DFT results

When KCuHfS3 in Cmcm is calculated with a photodiode's simulation (drift-diffusion, with HSE06's gap and AMSET on r²SCAN's bands), the bandwidth (BW) as a photodiode is 3.28 GHz, the product of 3 dB bandwidth and QE is 2.1958 GHz and the saturation photocurrent density is 1830.0 A/cm².
We ran r2SCAN on Ti5ON4 in Immm and found that its formation energy is -2.08 eV atom⁻¹.
We ran r2SCAN on a K2NdAs5O15(110) slab in Cc (remark: may be polar) and found that its surface energy per unit area is 0.59 J/m².
We ran r²SCAN with independent particles and HSE06's gap, at long wavelengths on BaTi6O13 in P-1 (gap: HSE06, wavelength: 589, thickness: 500) and found that its independent-particle refractive index in the long-wavelength limit is 2.261 and its IPA birefringence Δn(0) in the static limit is 0.055.
We ran r²SCAN, with independent particles on Ag5Au4Sn in P-1 and found that its film k at 193 nm is 1.35 and its n (film, λ = 193 nm) is 1.30.
We ran Meep, on r²SCAN on Tm3MgRh4 in R-3m (gap: HSE06, wavelength: 193, period: 100, width: 30, height: 150) and found that its WGP ER (λ = 193 nm) is 20.5 dB and its wire grid polarizer transmission (193 nm) is 29 %.
When a B2 ScAl(211) slab is calculated with r2SCAN, the work function φ is 3.46 eV.
When La3GaTe6 in Cmc21 is calculated with derived from AMSET without the carriers' screening of phonons (r²SCAN's bands fitted to HSE06's, with spin-orbit coupling), and from the phonons' Boltzmann equation (r²SCAN+rVV10), the dimensionless figure of merit at 900 K, optimised over electron concentration, with the phonon thermal conductivity scaled from 300 K is 0.903.
We ran a fit to the RPA's screening (on r²SCAN's bands) on Y2Be2GeO7 in P-42_1m and found that its range-separation parameter μ is 1.45 Å⁻¹.
We ran DD-RSH-CAM with spin-orbit coupling on beta-Sr2SiO4 in P2_1/c and found that its computed energy band gap is 8.30 eV.
We ran r²SCAN+U on FeIrO4 in P2/c and found that its formation energy is -1.19 eV atom⁻¹.
When HfPdCuIn in F-43m is calculated with r²SCAN+rVV10, for the best-conducting or the mean polarisation, the photon energy at which the imaginary part of the interband dielectric function reaches 1 (highest-conductivity polarization or polarization average) is 0.34 eV.
When Hg2Mo2O7 in P-1 is calculated with Boltzmann equation in r²SCAN, the relative coherence contribution to the lattice thermal conductivity at 300 K (BTE, r2SCAN) is 16.90 %, the ratio of largest to smallest principal lattice thermal conductivity at 300 K from the phonon Boltzmann equation at the r²SCAN level is 3.08, the smallest principal value of the lattice thermal conductivity tensor at 300 K from the Boltzmann transport equation with r²SCAN is 1.11 W/(m K), the mean relative phonon linewidth at 300 K (r2SCAN) is 3.0 % and the r²SCAN-calculated mean κph at 300 K is 2.1 W/(m K).
We ran r²SCAN+rVV10, for the best-conducting or the mean polarisation on Hf3C2O in C2/m (remark: above a zero of ε1 at 2.43 eV that is too damped to count) and found that its lowest plasmon excitation energy (polarization-averaged or polarized along the best-conducting direction) is 19.65 eV.
We ran r2SCAN on Nd2Rh3Pb5 in Cmc21 and found that its volume per atom is 23.4 Å3/atom.
When AgZn2InSe4 in Pmn21 is calculated with r²SCAN+rVV10, the ρ_calc is 5.58 g/cm³, the ΔE vs. competing phases is 13 meV atom⁻¹ and the crystal binding energy relative to isolated atoms is 3.15 eV atom⁻¹.
We ran r2SCAN on Zr2Ni2P3 in C2/m and found that its hyperbolic bandwidth is 0.00 eV, its C*ab is 1, its CIELAB L* is 74, its a* (redness/greenness) is 0.00, its colour coordinate b* is 1.4 and its smallest principal plasma frequency ħω_p is 2.53 eV.
When the (121) surface of Sc3Cu4Si4 in Immm is calculated with r2SCAN, the surface energy per unit area is 1.53 J/m².
When WSeS in Pnma is calculated with HSE06, the computed smallest direct gap is 1.92 eV. As measured, WSeS (alloy, P63/mmc) has an optical gap of 1.77 eV (1 layer, micro-photoluminescence peak).
We ran r2SCAN on an Y2ZrO5(21-1) slab in P2_1/c (remark: may be polar) and found that its surface energy per unit area is 1.17 J/m².
When AlMoO4 in Cmmm is calculated with Boltzmann equation in r²SCAN+U, the wave-like tunneling fraction of the lattice thermal conductivity at 300 K from the Boltzmann transport equation with r2SCAN+U is 1.92 % and the mean fractional linewidth ⟨Γ/ω⟩ at T = 300 K from the r2SCAN+U phonon Boltzmann equation is 1.57 %.
We ran r2SCAN on the (100) surface of HfAg3 in Pmmn and found that its surface energy per unit area is 1.41 J/m².
We ran r2SCAN on a SmMoO4F(010) slab in P2_1/c and found that its surface energy per unit area is 0.48 J/m².
When Sc2RuIr in Fm-3m is calculated with r2SCAN, the electrical resistivity due to phonon scattering at 300 K in the direction of highest conductivity, calculated with r²SCAN is 3.54 μΩ·cm.
We ran r2SCAN on Ti4ON in P2/m and found that its volume per atom is 12.2 Å3/atom.
We ran r²SCAN, from the Fermi surface on CaNiIn4 in Cmcm and found that its average plasma frequency ωp is 5.05 eV.
We ran r2SCAN on Ni2AlGe3 in P-4m2 and found that its formation energy is -0.28 eV atom⁻¹.
When a cubic Cs2AgSbCl6(331) slab is calculated with r²SCAN+rVV10 (remark: perhaps lowered by a distortion), the surface energy per unit area is 0.31 J/m².
We ran Boltzmann equation in r²SCAN on Zn5Se4S in I-4 (temperature: 300, grain: 20) and found that its average lattice thermal conductivity at 300 K from the Boltzmann transport equation with r2SCAN is 16.53 W/(m K), its smallest principal value of the lattice thermal conductivity tensor at 300 K from the Boltzmann transport equation with r²SCAN is 15.69 W/(m K), its ratio of largest to smallest principal lattice thermal conductivity at 300 K from the phonon Boltzmann equation at the r²SCAN level is 1.08, its ⟨Γ/ω⟩ (phonon BTE, r2SCAN, 300 K) is 1.15 %, its relative coherence contribution to the lattice thermal conductivity at 300 K (BTE, r2SCAN) is 0.98 % and its direction-averaged κL (r2SCAN, 300 K, 20 nm grains) is 2.99 W/(m K).
We ran r2SCAN on a tetragonal double perovskite Sr2ZnWO6(100) slab and found that its surface energy per unit area is 1.02 J/m².
When Ruddlesden–Popper Sr3Sn2O7 in Cmc2_1 is calculated with perturbation theory (r²SCAN), the electronic relative permittivity εel provided to AMSET is 3.8.
We ran r²SCAN+rVV10 on InTi3Se6 in P-3m1 and found that its hyperbolic bandwidth is 0.00 eV, its C*ab is 11, its CIELAB L* is 67, its a* (redness/greenness) is 8, its colour coordinate b* is 7 and its smallest principal plasma frequency ħω_p is 0.62 eV.